Crystal, Symmetry, System, Functional, Calculated VBM–CBM gap [eV], measured
KLi2P, "R-3m, rhombohedral", -, r2SCAN0, 2.21, -
Hf2S3Se3Ti, "P1, triclinic", -, HSE03, 0.85, -
FGaMoO4, "P4/nmm, tetragonal", pressure: 4 GPa, evGW@r2SCAN, 6.41, -
IrCuAl3, I4mm, -, rev-vdW-DF2, 0.00, -
Ag2GeS3, "Cc, monoclinic", -0.5% equibiaxial strain in (010), HSE06, 1.60, unstrained Ag2GeS3 (Cmc21): band gap 1.98 eV (optical absorption edge)
ordered W0.25Mo0.75S0.25Se1.75, "P3m1, trigonal", pressure: 6 GPa, GW (G₀W₀@r2SCAN), 0.76, -
ordered Mg0.25Zn0.75O, "R-3m, rhombohedral", -, mBJ, 3.48, "Mg0.25Zn0.75O (alloy, P63mc): band gap 3.83 eV (film, optical absorption)"
N4Ru3W, "Cmm2, orthorhombic", -, HSE06, 0.00, -